DFT results

Compound & Space group & System & experimental value & Functional & Remark & Result \\
\hline
ICl3 & P-1 & - & - & LDA & - & calculated direct gap Eg,dir 1.689 eV \\
GaAl2Ag3Sc3Li3 & Imm2, orthorhombic & - & - & SCAN0 & - & calculated direct gap Eg,dir 0.881 eV \\
barium manganese silicide BaMnSi & P4/nmm, tetragonal & - & - & LDA & - & DOS within ~0.2 eV of EF 1.135 states/eV per atom; spin polarization near EF -34.84 %; largest single-site spin moment (m_max) 2.293 Bohr magnetons \\
AlB2-type CaSi2 & P6/mmm, hexagonal & pressurized to 2.5 GPa & CaSi2 (layered Zintl phase, R-3m) at ambient pressure: highest zone-centre phonon 415 cm⁻¹ (powder, Raman spectroscopy) & LDA & without LO-TO splitting & highest phonon wavenumber at q = 0 (without LO–TO splitting) 448 cm^-1 \\